DFT results

Formula & Space group & System & Theory & Remark & Result & experiment \\
\hline
MgRhPdZn & F-43m, cubic & - & r2SCAN meta-GGA & - & formation energy -0.60 eV/atom & - \\
Y2Ir2In & Immm & - & MS-PBEl & - & volume 21.5 Å³/atom & - \\
AgAu$_2$In & P4/mmm, tetragonal & - & DFT (PBEsol) & - & calculated band gap 0.00 eV & - \\
ilmenite-type CoTiO$_3$ & - & - & BLYP & doubtful: it includes the strain energy of another functional's geometry & formation energy -2.28 eV/atom & formation enthalpy -1207.5 kJ/mol, or -2.503 eV/atom (trigonal, 298 K) \\
PbBiO$_2$F & P2$_1$/m, monoclinic & - & DFT (PBEsol) & - & shear modulus (Hill average) 17.20 GPa; Young's modulus (Hill average) 46.67 GPa; Poisson's ratio (Hill average) 0.356; longitudinal speed of sound in a polycrystal 3.000 km/s; transverse speed of sound in a polycrystal 1.417 km/s & - \\
TaNb$_2$Ge$_6$ & C222, orthorhombic & - & r2SCAN meta-GGA & - & phonon-limited resistivity at 300 K 54.2 μΩ cm & - \\
VAu & Pmma, orthorhombic & - & WC & - & calculated band gap 0.00 eV & - \\
SrBeSbH & P3m1, trigonal & uniaxial strain ε = +1.5% along [0001] & SOGGA11 & - & calculated band gap 1.46 eV & - \\
Sr$_4$H$_5$F$_3$ & P-43m, cubic & - & HSE06 hybrid DFT & - & calculated band gap 4.39 eV & - \\
Al$_4$P$_2$AsSb & Amm2, orthorhombic & +0.75% biaxial strain parallel to (001) & DFT (PBEsol) & - & lowest optical phonon at the zone centre (negative if imaginary) 55.57 cm⁻¹; mean lattice thermal conductivity at 300 K 30.59 W/(m K); mean lattice thermal conductivity at 300 K with a single isotope of each element 31.09 W/(m K) & - \\
In2Al5As4Sb3 & R3m & - & MACE-MPA-0 (machine-learned potential) & - & elastic constant C44 19.71 GPa; Poisson's ratio (Hill average) 0.316; Vickers hardness (empirical estimate) 3.448 GPa; longitudinal speed of sound in a polycrystal 4.375 km/s; transverse speed of sound in a polycrystal 2.268 km/s; elastic Debye temperature 250.4 K & - \\
MoO$_2$Cl$_2$ & Cc, monoclinic & - & B1WC & - & calculated smallest direct gap 3.245 eV & - \\
MgMoSe$_4$ & C2/c, monoclinic & +1.5% biaxial strain parallel to (010) & rVV10 & - & volume 25.4 Å³/atom & - \\
BaPdO$_3$ & P6$_3$/mmc, hexagonal & - & r2SCAN meta-GGA & - & highest zone-centre vibration of the computed cell 598.0 cm⁻¹ & - \\
BiSbV2O8 & P2 & +1.5% biaxial strain in the (100) plane & BEEF-vdW & - & energy relative to the unstrained cell 0.415 meV/atom; mean in-plane stress, positive in tension 0.603 GPa & - \\
Nb3Pd2 & I4/mmm & +3% biaxial strain in the (001) plane & HSEsol & - & volume 16.6 Å³/atom & - \\
TaNb3BC3 & Cm & - & N12 & - & calculated band gap 0.00 eV & - \\
RbCdLaF$_6$ & P312, trigonal & - & SevenNet-0 (machine-learned potential) & without LO-TO splitting & highest zone-center phonon frequency 387 cm-1 & - \\
SrTe & R3m & - & PBE0 & - & volume 37.9 Å³/atom & - \\
Ga$_2$SeTe$_2$ & Imm2, orthorhombic & - & mBJ & doubtful & mean electron effective mass 0.35 m_e & - \\
RuNiAl$_2$ & Fm-3m, cubic & - & r²SCAN+rVV10 & - & calculated band gap 0.00 eV & - \\
MgAl$_2$TiO$_6$ & R3, rhombohedral & uniaxial strain ε = -1.2% along [0001] & MACE-MPA-0 (machine-learned potential) & - & volume 9.5 Å³/atom & - \\
NbRu & Pmmn, orthorhombic & - & DFT (PBEsol) & - & volume 15.6 Å³/atom & NbRu (P4/mmm): volume 15.88 Å³/atom (diffraction) \\
BaSrCaAs$_2$ & Cmc2$_1$, orthorhombic & - & r2SCAN meta-GGA & - & calculated band gap 1.42 eV & - \\
Zr2V2W3 & R-3m & - & DFT (PBEsol) & - & bulk modulus 202 GPa & - \\
MnCo2Pt & P4/mmm & - & r2SCAN meta-GGA & - & density 11.64 g/cm³; mean distance to the nearest neighbour 2.645 Å; lattice constant a 3.741 Å; lattice constant c 3.751 Å; mean distance from the Mn site to its 12 nearest neighbours 2.647 Å & - \\
Sc$_3$Te$_2$Se & P-3m1, trigonal & - & PET-OMat-S (machine-learned potential) & without LO-TO splitting & highest zone-center phonon frequency 228 cm-1 & - \\
CuHg$_2$GaSe$_4$ & I-4, tetragonal & - & ωB97X & - & volume 25.7 Å³/atom & - \\
Sc$_2$SiGe & Amm2, orthorhombic & +3.38% shear, axes [010] and [001] & PBEsol+SOC & - & calculated band gap 0.00 eV & - \\
Hf$_3$PtCu$_2$ & P4/mmm, tetragonal & - & DFT (PBEsol) & - & density of states within about 0.2 eV of the Fermi level 0.910 states/eV per atom; shear modulus (Hill average) 42.32 GPa; Young's modulus (Hill average) 116.5 GPa; elastic constant C11 199.4 GPa; elastic constant C12 141.5 GPa; elastic constant C13 138.4 GPa & - \\
BaVNiSb$_2$ & I-4m2, tetragonal & - & mBEEF & - & density of states within about 0.4 eV of the Fermi level 0.558 states/eV per atom; spin polarisation near the Fermi level 13.90 %; largest spin moment on one atom 2.184 μB & - \\
YZr$_2$Ni$_2$ & I4/mmm, tetragonal & - & PBEsol+DMFT & - & largest lasting moment of a d shell in the paramagnet 0.042 μB; largest instantaneous moment of a d shell 1.055 μB; mass enhancement of the quasiparticles 1.094 & - \\